According to HSE06, RaMnTeO6 in P312 has a calculated largest E$_{g}$ near the Fermi energy of 3.839 eV, a calculated ε(lowest unoccupied) − ε(highest occupied) of 3.839 eV and a highest spin magnetic moment among all atomic sites of 2.772 μ_B. At the r²SCAN level, KAgF$_{3}$ in Pnma, No. 62 shows an atomic volume of 15.8 Å3/atom. When it is measured, the volume is 16.09 Å³/atom (293 K, diffraction). According to HSE06, a neutral C interstitial in Y3IrAl3SnGe in P3 (27-atom cell) has an electronic DOS in a window of about ±0.4 eV centered on the Fermi energy of 0.259 states/eV per atom. According to AM05, HfCo$_{4}$Ag in F$\bar{4}$3m, No. 216 has an electronic DOS in a window of about ±0.4 eV centered on the Fermi energy of 1.253 states/eV per atom, a spin polarization around the Fermi energy of -62.18 % and a highest spin magnetic moment among all atomic sites of 1.304 μ_B. At the r²SCAN level, the neutral C self-interstitial (C$_\text{i}$) in Ti$_{2}$NbC$_{2}$N in I4mm, No. 107 (calculated in a cell of 30 atoms) shows a maximum host-atom displacement of 0.472 Å. According to r²SCAN, the (10-10) surface of CsKNa2Te2 in P-3m1 (4.6 Å film) has an ionization potential (IP) of 3.22 eV. According to HSE06, the neutral Hf self-interstitial (Hf$_\text{i}$) in Sc$_{2}$Hf$_{2}$Zr in R$\bar{3}$m, No. 166 (calculated in a cell of 35 atoms) (remark: doubtful: a label or description may not fit the structure that was computed) has an electronic DOS in a window of about ±0.4 eV centered on the Fermi energy of 1.000 states/eV per atom. According to SCAN+rVV10, Nb-site Zn (ZnNb) in wolframite InNbO$_{4}$ (1/4 substitution) (remark: doubtful: it includes the strain energy of another functional's geometry) has a ΔE$_{sub}$ of 11.00 eV.